## BiSrO2Cl [Cmcm, no. 63]
r²SCAN results
computed widest gap near the Fermi level: 3.868 eV
computed gap between filled and empty levels: 3.868 eV
measured: band gap 3.5 eV (powder)

## dipotassium telluride [Fm-3m, no. 225], neutral missing Te atom, 24-atom supercell
HSE06@PBE results
computed widest gap near the Fermi level: 1.623 eV
computed gap between filled and empty levels: 1.168 eV

## Ga2InN3 [P3m1, no. 156]
r²SCAN results
computed widest gap near the Fermi level: 0.665 eV
computed gap between filled and empty levels: 0.665 eV

## GeSiN2O [P21, no. 4], S-for-N substitution (next to 1 Ge and 2 Si), x_S = 12.5%
HSE06@PBE results
computed widest gap near the Fermi level: 1.983 eV
computed gap between filled and empty levels: 1.259 eV
net spin moment of the cell: 1 μB
largest spin moment on one atom: 0.193 μB

## ZnPbS2 [P63mc, no. 186], neutral missing Pb atom, 32-atom supercell
LDA results
computed widest gap near the Fermi level: 0.764 eV
computed gap between filled and empty levels: 0.000 eV

## AlGa5As6 [P3m1, no. 156]
HSE06@PBE results
computed widest gap near the Fermi level: 1.262 eV
computed gap between filled and empty levels: 1.262 eV

## δ-gallium monoselenide, Si-for-Ga substitution (site 1 of 4), x_Si = 12.5%
HSE06+D3(BJ) results
computed widest gap near the Fermi level: 0.296 eV
computed gap between filled and empty levels: 0.000 eV
measured: GaSe (P63mc): band gap 2.3 eV (film, 3 layers, 77 K, scanning tunnelling spectroscopy)

## ZnHg2Cd2Te5 [R3m, no. 160], Sb-for-Te substitution (site 1 of 5), x_Sb = 6.67%
r²SCAN results
computed widest gap near the Fermi level: 0.361 eV
computed gap between filled and empty levels: 0.000 eV

## disodium sulfate-V, Cl-for-O substitution, 1 in every 16 substituted
PW91 results
computed widest gap near the Fermi level: 3.138 eV

## In2YAlN4 [P3m1], neutral In vacancy (site 2 of 2), under +1.5% of biaxial strain in the (0001) plane (on the ordered crystal's own axes), 32-atom cell
HSE03 results
remark: doubtful
computed widest gap near the Fermi level: 0.775 eV

## ordered In0.25Al0.75Sb [Amm2, no. 38], neutral Al-on-In antisite defect, 32-atom supercell
HSE06@PBE results
computed widest gap near the Fermi level: 1.529 eV
computed gap between filled and empty levels: 1.529 eV

## Ge2SiN4 [P21/m, no. 11]
GGA-PBEsol results
computed widest gap near the Fermi level: 2.891 eV
computed gap between filled and empty levels: 2.891 eV